DFT results

compound & space group & system & theory & remark & result & experiment \\
\hline
rhombohedral nickel carbide & - & +2.4% biaxial strain in the (0001) plane & r2SCAN & - & strain along the (0001) plane normal -2.540 % & - \\
GaTlSSe & C2/m & -1.5% uniaxial strain along [100] & rVV10 & - & cell volume per atom 26.0 Å³/atom & - \\
Cu3Au-type InPt3 & - & +2.25% uniaxial strain along [111] & r2SCAN & without LO-TO splitting & top zone-centre optical mode 180 cm^-1 & - \\
Pb4Se3Te & C2/m & - & HSE06 & - & highest Gamma-point phonon wavenumber of the calculated cell 134.2 cm^-1 & - \\
Pb3CdSe3Te & R3m & - & LDA & - & calculated band-gap energy 0.80 eV & - \\
SnSiO4 & I-4 & - & mBEEF & - & formation energy -2.28 eV atom⁻¹ & - \\
PbCd4S5 & R3m & - & HSE06 & - & calculated minimum vertical band gap 2.244 eV & - \\
Zn2Au3Mo & P4/mmm & on the lattice of MoRh3Zn2 & LDA (VWN) & - & density of states N(E) averaged over approximately EF ± 0.2 eV 0.412 states/eV per atom & - \\
Cu2CdMgO4 & R3m & - & LDA+U & - & largest local magnetic moment (spin contribution) 0.545 μ_B & - \\
ScSb3SeTe5 & R3m & - & vdW-DF2 & - & formation energy -0.43 eV atom⁻¹ & - \\
Pd2SrSiP & I4mm & - & PBEsol & - & lowest zone-center optical phonon frequency (negative if imaginary) 101.4 cm^-1 & - \\
K4RbCsTe2H2 & I4/mmm & -1.5% uniaxial strain along [110] & r2SCAN & - & E_strain 0.682 meV atom⁻¹; uniaxial stress (tension positive) -0.439 GPa & - \\
Mo2CaO5 & P2_1/m & +3% biaxial strain in the (100) plane & r2SCAN & - & cell volume per atom 13.3 Å³/atom & - \\
zinc-blende gallium nitride & F-43m & at 4 GPa & PBEsol & - & mean κ_lat (T = 300 K) 231.3 W/(m·K); direction-averaged lattice contribution to the thermal conductivity at 300 K with every element isotopically pure 316.9 W/(m·K) & GaN (wurtzite, P63mc) at ambient pressure: thermal conductivity = 220 W/(m K) (300 K) \\
Mo4S7Se & Cm & - & PET-MAD-S 1.6+D3(BJ) (machine-learned potential) & - & G_VRH 38.54 GPa; Young's modulus E in the Hill approximation 92.74 GPa; νH 0.203 & - \\
KCsH2 & R3m & - & MACE-MPA-0 (machine-learned potential) & - & cell volume per atom 26.6 Å³/atom & - \\
TiSi3C4 & Amm2 & +1.5% uniaxial strain along [010] & r2SCAN & - & E_strain 2.370 meV atom⁻¹; uniaxial stress (tension positive) 4.623 GPa & - \\
Rb2YSbTe4 & P2/m & on the lattice of K2YSbTe4 & HSE06 & - & calculated minimum vertical band gap 1.826 eV & - \\
rock-salt calcium telluride & Fm-3m & - & MACE-MPA-0+D3(BJ) (machine-learned potential) & - & cell volume per atom 31.1 Å³/atom & volume = 31.93 Å³/atom (diffraction) \\
HfZrCTe & P63mc & - & PET-MAD-S 1.6 (machine-learned potential) & - & G_VRH 97.70 GPa; Young's modulus E in the Hill approximation 236.4 GPa; elastic constant C11 253.3 GPa; elastic constant C12 64.85 GPa; elastic constant C13 78.53 GPa; elastic constant C33 273.0 GPa & - \\
CoHf2N & Cmcm & - & PBEsol & - & formation energy -1.02 eV atom⁻¹ & - \\
KCsSe & R-3m & - & PET-OMat-S (machine-learned potential) & - & lowest zone-center optical phonon frequency (negative if imaginary) 38.07 cm^-1 & - \\
Zn2Y2Te & P-6m2 & - & LDA & - & cell volume per atom 22.8 Å³/atom & - \\
CsKLi4AsP & Pmm2 & - & r2SCAN+rVV10 & - & conduction-band effective mass 0.30 m0 & - \\